Calculated properties

Compound & Symmetry & Theory & Remark & Result & expt. \\
\hline
Al(NH3)3Cl3 & P-1 & r2SCAN+rVV10 & - & conduction-band effective mass 9° off the ac-plane normal 0.41 mₑ; electron effective mass in a direction tilted 18 degrees from the a axis 0.42 mₑ; electron effective mass at 16° from c* 0.43 mₑ & - \\
NiGeTe & P21/c & HSE06 & - & calculated band gap in the presence of spin-orbit coupling 0.00 eV & - \\
Cu4IrSc5 & P4/mmm & r2SCAN & - & Sc 3d contribution to N(EF) in states per eV per Sc atom 0.67; Ir 5d contribution to N(EF) in states per eV per Ir atom 0.24; Cu 3d contribution to N(EF) in states per eV per Cu atom 0.11 & - \\
Mn3Nb2Si & P63/mmc & r2SCAN & - & elastic stiffness constant C11 333 GPa; elastic stiffness constant C12 94.6 GPa; elastic stiffness constant C13 104 GPa; elastic stiffness constant C33 348 GPa; elastic stiffness constant C44 104 GPa & - \\
IrScRa2O6 & Fm-3m & r2SCAN & - & Drude plasma energy ħΩ_p 1.67 eV; rms Fermi velocity ⟨v_F²⟩^(1/2) 2.21 ×10⁵ m/s; bulk resistivity × electron mean free path 43.3 ×10⁻¹⁶ Ω m²; spin polarization P of the electric current -100 % & - \\
Rb2UTe2Se & C2/m & r2SCAN+rVV10 & - & electron effective mass in a direction tilted 3 degrees from the a axis 5.6 mₑ; electron mass parallel to the b-axis 9.8 mₑ; electron effective mass at 3° from c* 30 mₑ & - \\
C12H11HgI2N9O & P-1 & r2SCAN+rVV10 & - & energy above hull (E_hull) 252 meV/atom; cohesive energy per atom 4.70 eV/atom; density ρ 2.78 g cm⁻³; E_form (SOC) -0.032 eV/atom & - \\
SrCI & C2/m & r2SCAN+rVV10 & - & Vzz(Sr) -0.56 ×10²¹ V/m²; quadrupole asymmetry parameter for strontium 0.42; magnitude of the Sr quadrupole coupling constant 4.14 MHz; highest Sr NQR frequency 0.680 MHz; Vzz(C) -6.74 ×10²¹ V/m²; quadrupole asymmetry parameter for carbon 0.04 & - \\
PuInK2O6 & Fm-3m & HSE06 & - & calculated Eg^dir 2.77 eV & - \\
Zn5Ir6Ge & Cmmm & r2SCAN & - & maximum ρλ over the transport axes 10.5 ×10⁻¹⁶ Ω m² & - \\
SnCuLaSe3 & Pnma & r2SCAN & - & average atomic basin volume of lanthanum from Bader analysis 22.2 Å³; average atomic basin volume of copper from Bader analysis 14.3 Å³; average atomic basin volume of tin from Bader analysis 24.3 Å³; average atomic basin volume of selenium from Bader analysis 29.9 Å³ & - \\
NaAgC5O5·2H2O & Pbcm & r2SCAN+rVV10 & - & energy above hull (E_hull) 208 meV/atom; cohesive energy per atom 4.90 eV/atom; density ρ 2.72 g cm⁻³ & - \\
PtRb2ClF3 & Amm2 & r2SCAN & - & formation energy from the elements -2.1 eV/atom & - \\
C24H14 & P21/c & r2SCAN+rVV10 & - & energy above hull (E_hull) 149 meV/atom; cohesive energy per atom 5.70 eV/atom; density ρ 1.45 g cm⁻³ & - \\
12R-FeLiRb2F6 & R-3m & r2SCAN+U & - & elastic stiffness constant C11 82.0 GPa; elastic stiffness constant C12 29.2 GPa; elastic stiffness constant C13 23.8 GPa; elastic stiffness constant C33 93.6 GPa; elastic stiffness constant C44 20.9 GPa; elastic stiffness constant C14 3.0 GPa & - \\
AgRhMg2 & P4/mmm & r2SCAN & metallic, and in good metals electrons carry most of the heat & K/G 3.40; speed of longitudinal sound waves 4.52 km/s; shear wave velocity 2.08 km/s; Debye velocity 2.34 km/s; Debye temperature 276 K; minimum lattice thermal conductivity κ_min 0.76 W/m·K & - \\
Rb3PbMg2F9 & P-3m1 & r2SCAN+SOC & - & valence-band spin splitting 0.00 meV; VB spin-splitting coefficient α 0.00 eV Å; conduction-electron spin splitting 0.00 meV; coefficient α of the linear-in-k spin splitting in the conduction band 0.00 eV Å & - \\
PtRu2Ni & Pmm2 & r2SCAN & - & mean net atomic charge of Ni from Bader analysis 0.20 e; mean net atomic charge of Ru from Bader analysis 0.14 e; mean net atomic charge of Pt from Bader analysis -0.48 e & - \\
GaNi4V & C2/m & r2SCAN & - & electronic DOS at the Fermi energy 0.63 per eV per atom & - \\
PdNdGe2 & Cmcm & r2SCAN & - & average atomic basin volume of neodymium from Bader analysis 20.6 Å³; average atomic basin volume of palladium from Bader analysis 20.1 Å³; average atomic basin volume of germanium from Bader analysis 20.5 Å³ & - \\
Pu2Cl3F2 & C2/m & r2SCAN+U & - & dNN(Pu–F) 2.40 angstrom; dNN(Pu–Cl) 2.83 angstrom & - \\
InBF4 & Pmn21 & r2SCAN+SOC & - & valence-band spin splitting 0.00 meV; conduction-electron spin splitting 27 meV & - \\
Ni5Yb & P6/mmm & r2SCAN & - & imaginary part of the interband dielectric function at 3 eV 12; imaginary part of the interband dielectric function at 5 eV 5.9 & - \\
K3TlNp2Se6 & C2/m & r2SCAN+rVV10 & - & highest spin moment in any atom-centred sphere 3.02 Bohr magnetons & - \\
RuMgB & Cmcm & r2SCAN & - & magnitude of the Ru quadrupole coupling constant 51.9 MHz; highest Ru NQR frequency 15.6 MHz; Vzz(B) 1.12 ×10²¹ V/m²; quadrupole asymmetry parameter for boron 0.18; magnitude of the B quadrupole coupling constant 1.10 MHz; highest B NQR frequency 0.555 MHz & - \\
CrFeAs & F-43m & r2SCAN & - & unscreened Drude plasma energy 3.79 eV; lowest bulk plasmon energy 16.87 eV; αs (opaque sample) 52 %; luminous transmittance T_lum for a 10 nm thin film 30 %; mean imaginary dielectric constant ε₂ due to interband transitions at wavelengths of 800 to 2500 nm 17 & CrFeAs (P-62m): plasma energy 1.46 eV (in the basal plane, 6 K, reflectance) \\
TiP4 & C2/c & r2SCAN & - & V/N 17 Å^3/atom & - \\
BaAgZnBi2 & I-4m2 & r2SCAN+rVV10 & - & imaginary part of the interband dielectric function at 0.5 eV 27; imaginary part of the interband dielectric function at 0.75 eV 19; imaginary part of the interband dielectric function at 1 eV 11; imaginary part of the interband dielectric function at 1.25 eV 12; imaginary part of the interband dielectric function at 1.5 eV 13; imaginary part of the interband dielectric function at 2 eV 12 & - \\
Al11CrY & C2/m & r2SCAN & - & formation energy from the elements -0.2 eV/atom & - \\
VBiCsCl6 & P312 & r2SCAN+U+rVV10 & - & effective mass of electrons in the (001) plane 4.9 mₑ; c-axis electron effective mass 5.9 mₑ & - \\
Ba4ZnTiTa2O12 & I41/amd & r2SCAN & - & Vzz(Ta) -26.1 ×10²¹ V/m²; quadrupole asymmetry parameter for tantalum 0.68; magnitude of the Ta quadrupole coupling constant 2004 MHz; highest Ta NQR frequency 408 MHz & - \\
Mn2Fe3W(PO4)6 & R3 & r2SCAN+U & - & V/N 12 Å^3/atom & - \\